Simulation summary

At the PBE+D3(BJ) level, α-quartz SiO₂ shows an elastic constant C33 of 104.6 GPa, an elastic constant C44 of 56.52 GPa, a Poisson's ratio (Hill average) of 0.092, a longitudinal speed of sound in a polycrystal of 5.913 km/s, a transverse speed of sound in a polycrystal of 3.964 km/s and an elastic Debye temperature of 553.1 K. When it is measured, the C33 is 107.2 GPa (alpha quartz, single crystal), the C44 is 57.94 GPa (quartz, single crystal, constant electric field), the Poisson's ratio is 0.077 (quartz), the longitudinal speed of sound is 5.97 km/s (quartz, mean over crystal orientations), the transverse speed of sound is 4.09 km/s (295 K, Voigt-Reuss-Hill average of measured elastic constants) and the Debye temperature is 602 K (hexagonal, from elastic constants, from elastic data).
At the PBE+D3(BJ) level, BiScSTe₂ (R3m) shows an elastic constant C33 of 70.16 GPa, an elastic constant C44 of 32.75 GPa and a Poisson's ratio (Hill average) of 0.241.